compound  symmetry  system  method  remark  theoretical energy gap [eV]  experimental value
tetragonal CdHgSe$_{2}$  P4/nmm, #129  superlattice, 2/2 stacking  DFT-r2SCAN  -  0.00  -
monoclinic LaLuO$_{3}$  P2/m, #10  superlattice, 1/1 stacking  DFT-HSE06  -  4.88  LaLuO3 (perovskite, Pnma): optical gap 5.6 eV
tetragonal CuAl$_{5}$  P4/mmm, #123  -  DFT (LDA)  -  0.00  -
Ti4Mo  I4/m  -  MGGAC  -  0.00  -
trigonal TaNbS$_{4}$  P-3m1, #164  superlattice, 1/1 stacking  HSE06+D3(BJ)  -  0.00  -
Al2SbAs  Cmmm  1 + 1 superlattice  DFT-PBEsol  -  0.90  -
tetragonal Ba$_{4}$GeP  P4/mmm, #123  -  HSEsol  -  0.00  -
2H-WTe$_{2}$  -  -  r2SCAN+rVV10  -  0.97  WTe2 (1T' monolayer, Pmn21): band gap 0.06 eV (monolayer, film, doped, ARPES)
ZnSiSb2  I-42d  -  TASK  -  1.29  -
monoclinic NbMoAs$_{2}$  C2, #5  superlattice, 3/3 stacking  DFT-PBEsol  -  0.00  -
monoclinic WV$_{2}$Re$_{2}$Al  Pm, #6  superlattice, 2/2 stacking  DFT-r2SCAN  -  0.00  -
monoclinic Ti$_{2}$TaMoGeSi  Pm, #6  superlattice, 2/2 stacking  DFT-r2SCAN  -  0.00  -
Sr6Sn2O  P-3m1  -  DFT-PBEsol  -  0.00  -
A15 Cr$_{3}$Rh  Pm-3n, #223  -  DFT-PBEsol  -  0.00  band gap 0 eV (A15, a metal, no gap)
LaCmCl6  P-6  -  PBE0-1/3  -  7.00  -
orthorhombic HfScRu  Pmmm, #47  superlattice, 1/1 stacking  DFT-PBEsol  -  0.00  -
tetragonal Ba$_{2}$ZrNbO$_{6}$  P4/mmm, #123  superlattice, 1/1 stacking  PBEsol+DMFT  -  0.00  -
YOs2  Fd-3m  -  HISS  -  0.00  YOs2 (C14, P63/mmc): band gap 0 eV (a metal, no gap)
TlAgS  P4/nmm  -  DFT-HSE06  -  1.31  -
Ca2Pd2Ga  Fdd2  -  DFT-HSE06  -  0.00  -
Ba2ScBiN6  P4/mmm  2 + 2 superlattice  DFT (LDA)  -  0.00  -
monoclinic SiGeSe$_{2}$S$_{2}$  P2$_{1}$, #4  superlattice, 2/2 stacking  HSE06+D3  -  2.92  -
Co2Cu3Pd3  Pmmm  1 + 1 superlattice  AM05  -  0.00  -
rhombohedral ZnHgAs$_{2}$P$_{2}$  R3m, #160  superlattice, 2/2 stacking  DFT-r2SCAN  -  0.00  -
Bi4Se2S  R-3m  -  HSE06+D3(BJ)  -  0.00  -
monoclinic NbMoIr$_{2}$Co$_{4}$  Pm, #6  superlattice, 1/1 stacking  BEEF-vdW  -  0.00  -
hexagonal TaMoC$_{2}$  P-6m2, #187  superlattice, 1/1 stacking  MS-PBEl  -  0.00  -
orthorhombic CsRbMgCdSb$_{2}$  Pmm2, #25  superlattice, 1/1 stacking  DFT-HSE06  -  0.78  -
Ag2CuNi  Cmmm  1 + 1 superlattice  DFT-HSE06  -  0.00  -
rhombohedral Mg$_{4}$PdPtCu$_{6}$  R-3m, #166  superlattice, 1/1 stacking  DFT-r2SCAN  -  0.00  -
cubic MnCr  Pm-3m, #221  superlattice, 1/1 stacking  r2SCAN+SOC  doubtful  0.00  -
Ti4CdAu  Pmmn  2 + 2 superlattice  DFT-r2SCAN  -  0.00  -